At the r2SCAN level, PtCu3 [Pm-3m] shows a formation energy of -0.16 eV per atom. In experiments on it, the formation enthalpy is -43.19 kJ/mol (powder, direct synthesis calorimetry).

At the PBE level, Co2PrSi2Y [#194] shows a formation energy of -0.58 eV per atom.